Simulation summary

BeAg2GeO4 (I-4) was studied in PBEsol, where its average volume per atom equals 11.7 Å³/atom. hexagonal HgS (#186) was studied in r2SCAN, where its average volume per atom equals 26.1 Å³/atom. Experimentally, HgS (F-43m) has a volume of 25.05 Å³/atom (diffraction). orthorhombic Mo3Ta2W (#35) was studied in r2SCAN, where its average volume per atom equals 16.4 Å³/atom. Within PBEsol, tetragonal Ni2Si2Ti (#139) (at 10 gigapascals) is found to have an average volume per atom of 12.0 Å³/atom. Within MACE-MPA-0 (machine-learned potential), hexagonal ZnZr5 (#189) is found to have an average volume per atom of 21.8 Å³/atom. orthorhombic LaNi4Si (#65) was studied in r2SCAN, where its average volume per atom equals 14.1 Å³/atom. Within PBEsol, VRh7 (Fm-3m) is found to have an average volume per atom of 13.4 Å³/atom. monoclinic MgS2Se2Zn3 (#5) was studied in PBEsol, where its average volume per atom equals 21.6 Å³/atom. Within r2SCAN+D3(BJ), orthorhombic GaMg2N4P (#31) (+0.8% (001) biaxial strain) is found to have an average volume per atom of 11.0 Å³/atom. tetragonal AuGaSe2 (#122) was studied in LDA, where its average volume per atom equals 23.6 Å³/atom. cubic GaNiPdTi (#216) was studied in MACE-MPA-0 (machine-learned potential), where its average volume per atom equals 14.1 Å³/atom. orthorhombic Al2Ta (#65) was studied in SevenNet-l3i5 (machine-learned potential), where its average volume per atom equals 16.3 Å³/atom. Within r2SCAN, monoclinic Co2LuY (#6) is found to have an average volume per atom of 19.3 Å³/atom. orthorhombic B6NP5 (#25) was studied in PET-OMat-S (machine-learned potential), where its average volume per atom equals 10.7 Å³/atom. Within r2SCAN, tetragonal BrLaO2Pb (#107) (-1% (001) biaxial strain) is found to have an average volume per atom of 22.2 Å³/atom. Within PBEsol, Mg2Hg4Se3S3 (P1) (remark: doubtful: it relaxed to a cell whose proportions differ from the given one's by over 8%) is found to have an average volume per atom of 26.0 Å³/atom. tetragonal CO2 (#136) was studied in SevenNet-0+D3(BJ) (machine-learned potential), where its average volume per atom equals 14.4 Å³/atom. In the lab, CO2 (Pa-3) shows a volume of 14.82 Å³/atom (150 K, diffraction). orthorhombic RuSi2Zr2 (#71) was studied in r2SCAN, where its average volume per atom equals 16.7 Å³/atom. Within PBEsol, monoclinic Ge3Si5 (#8) is found to have an average volume per atom of 20.9 Å³/atom. monoclinic BrFr2I3Tl2 (#6) was studied in PET-MAD-S 1.6 (machine-learned potential), where its average volume per atom equals 49.5 Å³/atom. Na2CuTaS4 (I-42m) was studied in PET-OMat-S (machine-learned potential), where its average volume per atom equals 24.5 Å³/atom. LaNiSi (I41md) was studied in HSE06, where its average volume per atom equals 20.3 Å³/atom. monoclinic CsK3Se4Zn2 (#8) was studied in PBEsol, where its average volume per atom equals 30.4 Å³/atom. Within LDA, monoclinic NiV (#10) is found to have an average volume per atom of 11.1 Å³/atom. Within PBEsol, orthorhombic CuIrTa (#63) is found to have an average volume per atom of 14.9 Å³/atom. Within HSE06, tetragonal Mo2NbV (#123) is found to have an average volume per atom of 15.3 Å³/atom. Hg2Zn3S4Se (R3m) was studied in PET-OMat-S (machine-learned potential), where its average volume per atom equals 23.4 Å³/atom. Within PBE0, monoclinic Ag2C4KN4Na (#10) (at 8 gigapascals) is found to have an average volume per atom of 14.7 Å³/atom. LiSe8 (C2/m) was studied in rVV10, where its average volume per atom equals 26.4 Å³/atom. Within r2SCAN+SOC, monoclinic PbS3SeZn2 (#8) is found to have an average volume per atom of 23.9 Å³/atom. orthorhombic AsB6N5 (#25) was studied in SevenNet-0 (machine-learned potential), where its average volume per atom equals 7.0 Å³/atom. tetragonal Co4CuSc5 (#123) was studied in r2SCAN+rVV10 (remark: doubtful: the cells may be in different spin or electronic states, so their differences needn't come from the stated change), where its average volume per atom equals 15.2 Å³/atom.